Computed values

DFT-r2SCAN run on α-molybdic oxide, without spin polarization finished: calculated bandgap = 2.36 eV; vs expt.: MoO3 (orthorhombic layered, Pnma): band gap 3.0 eV